Computed values

Task: estimate the PBEsol result for TiNbRu$_{6}$ [P4/mmm, tetragonal].
Answer: volume per atom 14.0 Å3/atom

Q: What does revTPSS give for HfGaAl$_{2}$ [P4/mmm, tetragonal]?
A: The volume per atom is 16.5 Å3/atom.

Task: estimate the SG4 result for ordered ZnIn$_{0.5}$Ga$_{0.5}$ [P4/mmm, tetragonal].
Answer: volume per atom 17.8 Å3/atom

Task: estimate the PBEsol result for Ca$_{3}$BN$_{3}$ [P4/mmm, tetragonal].
Answer: volume per atom 14.3 Å3/atom
As measured, it has a volume of 14.78 Å³/atom (diffraction).

Q: What does TM give for LiRhSe$_{2}$ [R-3m, rhombohedral]?
A: The volume per atom is 17.9 Å3/atom.

Q: What does vdW-DF-cx give for ScCo$_{3}$B$_{2}$ [P6/mmm, hexagonal]?
A: The volume per atom is 10.0 Å3/atom.
Measurements on it find a volume of 10.27 Å³/atom (diffraction).

Task: estimate the r2SCAN result for Y$_{2}$Ni$_{2}$Cu [Immm, orthorhombic].
Answer: volume per atom 17.8 Å3/atom

Task: estimate the PET-MAD-S 1.6 (machine-learned potential) result for ordered Sn$_{0.5}$Ge$_{0.5}$ [P6$_{3}$mc, hexagonal].
Answer: volume per atom 29.1 Å3/atom

Task: estimate the PBEsol result for RbReCl6 [R-3].
Answer: volume per atom 26.2 Å3/atom

Task: estimate the SevenNet-0 (machine-learned potential) result for CuNi$_{4}$AlP [P4/mmm, tetragonal].
Answer: volume per atom 11.7 Å3/atom

Task: estimate the MACE-MPA-0 (machine-learned potential) result for CrMo3Ru2 [R-3m].
Answer: volume per atom 14.5 Å3/atom

Q: What does LDA give for LiO$_{8}$ [C2/m, monoclinic]?
A: The volume per atom is 9.2 Å3/atom.

Task: estimate the r2SCAN result for Ta$_{4}$ZrNbC$_{2}$N$_{4}$ [Cm, monoclinic].
Answer: volume per atom 12.0 Å3/atom

Q: What does LDA give for Sb$_{3}$GaN$_{2}$As$_{2}$ [Amm2, orthorhombic]?
A: The volume per atom is 19.2 Å3/atom.

Task: estimate the PBEsol result for CsAcTeSe [R3m, rhombohedral].
Answer: volume per atom 40.8 Å3/atom

Q: What does r2SCAN+D4 give for Ga$_{2}$Al$_{3}$P$_{4}$As [Imm2, orthorhombic]?
A: The volume per atom is 20.7 Å3/atom.